## monoclinic ordered Ca0.5Sr0.5F (C2/m)
PET-MAD-S 1.6 (machine-learned potential) results
cell volume per atom: 21.8 Å³/atom

## NbCoPd (Imm2)
PBEsol results
cell volume per atom: 14.1 Å³/atom

## tetragonal Ag2BiGaTe4 (silver bismuth gallium telluride) (I-4)
r2SCAN results
cell volume per atom: 34.5 Å³/atom

## InGaAl2N3As (Pm)
OFR2 results
cell volume per atom: 14.3 Å³/atom

## cubic Ni3SnN (nickel tin nitride) (Pm-3m)
HSE06 results
cell volume per atom: 11.4 Å³/atom

## CsRbCd2Bi2 (P4mm)
r2SCAN-L results
cell volume per atom: 38.1 Å³/atom

## tetragonal ordered TiTa0.5Nb0.5Ge (P-4m2)
PBEsol results
cell volume per atom: 16.7 Å³/atom

## orthorhombic In1 S4 Sb1 Zn1 (Imma)
PBEsol results
cell volume per atom: 22.2 Å³/atom

## hexagonal Cl2 I1 Rb1 (P63/mmc)
r2SCANh+SOC results
cell volume per atom: 46.8 Å³/atom

## Ru
EAM (force field) results
cell volume per atom: 13.6 Å³/atom
experimental value: volume = 13.57 Å³/atom (diffraction)

## HgNi (Pm-3m), -0.75% biaxial strain in the (001) plane
vdW-DF2 results
cell volume per atom: 17.7 Å³/atom
experimental value: unstrained HgNi (P4/mmm): volume = 13.98 Å³/atom (diffraction)

## Al4NP2As (P-4m2)
PET-OMat-S (machine-learned potential) results
cell volume per atom: 18.2 Å³/atom